First-principles data

compound  symmetry  case  method  remark  result  measured
Ag2InGaTe4  Ama2  -  DFT (PBE)  -  cell volume per atom 33.6 Å³ per atom  -
HfTiO4 (hafnium titanate)  I-4m2  -  PBE0  -  calculated energy band gap 4.39 eV  HfTiO4 (orthorhombic, Pbcn): optical gap 3.42 eV (film, annealed, indirect allowed transition, XPS Hf:Ti 0.38:0.62, optical absorption)
ZrSi2 (zirconium disilicide)  Fddd  +3% isotropic strain within the (001) plane  DFT (PBEsol)  -  density of states N(E) averaged over approximately EF ± 0.2 eV 0.346 states/eV per atom; ΔE vs. the undeformed cell 25.75 meV/atom; mean in-plane stress σ∥ (positive = tensile) 7.793 GPa  -
GaVO4 (gallium vanadate)  P-421m  -  PBE0  -  calculated smallest direct gap 2.888 eV  -
InGa3P2Sb2  R3m  -  PET-MAD-S 1.6 (machine-learned potential)  without LO-TO splitting  top zone-centre optical mode 349 1/cm  -
Pt6SnSi2  P-62m  -  optB88-vdW  -  density of states N(E) averaged over approximately EF ± 0.2 eV 0.203 states/eV per atom  -
LiMnRhO4  Imma  -2% uniaxial strain along [100]  PBE+U  -  largest local magnetic moment (spin contribution) 3.002 μB  -
ZrO2 (zirconia)  Pnma  -  r2SCAN meta-GGA  -  formation enthalpy -3.58 eV/atom  ZrO2 (P21/c): formation enthalpy -1101 kJ/mol (at 298.15 K)
Li2FeO3  C2/m  -2% isotropic strain within the (001) plane  DFT (PBEsol)  -  calculated energy band gap 0.00 eV  -
WMoP2Cl2  P-6m2  -  DFT-LDA  -  density of states N(E) averaged over approximately EF ± 0.2 eV 0.712 states/eV per atom  -
GeSb2S4  I-4m2  -  DFT (PBEsol)  -  volumetric mass density 4.703 g cm⁻³; nearest-neighbor distance averaged over all atoms 2.678 angstrom; cell parameter a 5.414 angstrom; unit-cell edge length c 10.71 angstrom; mean distance between the S site and its first-shell neighbors 2.699 angstrom  -
In2GaAl3P6  P-4m2  -3% biaxial strain in the (110) plane  DFT (PBEsol)  doubtful  me* 0.34 mₑ  -
CuPt-ordered In2PAs  -  -1.5% isotropic strain within the (10-10) plane  HSE06 hybrid DFT  -  calculated smallest direct gap 0.856 eV  -
Sc2OSeTe  Cm  -  MACE-MPA-0 (machine-learned potential)  doubtful: the cells may differ in a second way, such as a distortion that only some of them made, so their differences needn't come from the stated change  elastic-constant Debye temperature TD 306.5 K  -
YTeI  -  sheet  r2SCAN meta-GGA  doubtful  valence band maximum below the vacuum level 6.63 eV  -
GeO2 (germanium dioxide)  C2  -  DFT-LDA  -  calculated smallest direct gap 3.529 eV  GeO2 (rutile, P42/mnm): band gap 4.68 eV
TiNbO4  Cmmm  uniaxial strain ε = -0.75% along [100]  r2SCAN meta-GGA  -  cell volume per atom 11.1 Å³ per atom  -
TiGe  P63/mmc  -  DFT (PBE)  -  cell volume per atom 18.1 Å³ per atom  -
TaNbCN  P3m1  +2.4% isotropic strain within the (0001) plane  DFT (PBEsol)  -  density of states N(E) averaged over approximately EF ± 0.2 eV 0.452 states/eV per atom; average Fermi velocity 4.598 10⁵ m/s; ΔE vs. the undeformed cell 25.03 meV/atom; mean in-plane stress σ∥ (positive = tensile) 15.21 GPa  -
RuCuAl4  P4/nmm  +2% isotropic strain within the (001) plane  r2SCAN meta-GGA  -  calculated energy band gap 0.00 eV  -
SnSi2O6  C2  pressurized to 3 GPa  WC  -  calculated energy band gap 3.03 eV  -
TaW  Cmme  -1% isotropic strain within the (100) plane  DFT (PBEsol)  -  cell volume per atom 16.4 Å³ per atom  -
HfSi5N8  Pm  -  MACE-MPA-0 (machine-learned potential)  -  bulk modulus K 205 GPa  -
Ga3Al3PAs5  P3m1  -  DFT (PBE)  -  volumetric mass density 4.156 g cm⁻³; nearest-neighbor distance averaged over all atoms 2.456 angstrom; cell parameter a 4.021 angstrom; unit-cell edge length c 19.85 angstrom; average distance from the Ga site to its 4 nearest neighbors 2.472 angstrom  -
KH3F4  R-3c  +4.5% uniaxial strain along [1-100]  DFT-LDA  doubtful: it relaxed to a cell whose proportions differ from the given one's by over 8%  ΔE vs. the undeformed cell 3.246 meV/atom; uniaxial normal stress (compression negative) 2.368 GPa  -
GaHg  P213  uniaxial strain ε = -1% along [001]  DFT (PBE)  doubtful  ΔE vs. the undeformed cell -0.124 meV/atom  -
ScAsSe2Te  -  nanosheet  HSE06 hybrid DFT  doubtful: the step to a band edge, which was taken from another method's bands, may not hold here  valence band maximum below the vacuum level 6.78 eV  -
Li6Hf2Se7  C2/c  -  DFT (PBE)  -  formation enthalpy -1.27 eV/atom  -
AlGaN2  P3m1  -  DFT-LDA  -  me* 0.25 mₑ  -
Sc6MgCdC2  Fm-3m  +3% isotropic strain within the (001) plane  MACE-MPA-0 (machine-learned potential)  -  cell volume per atom 19.8 Å³ per atom  -
orthorhombic tridymite (silica)  C2221  -1% isotropic strain within the (001) plane  BKS (force field)  -  cell volume per atom 14.5 Å³ per atom  unstrained SiO2 (C2221): volume 15.08 Å³/atom (diffraction)
SnSi7  P3m1  -  optB88-vdW  -  density of states N(E) averaged over approximately EF ± 0.2 eV 0.087 states/eV per atom  -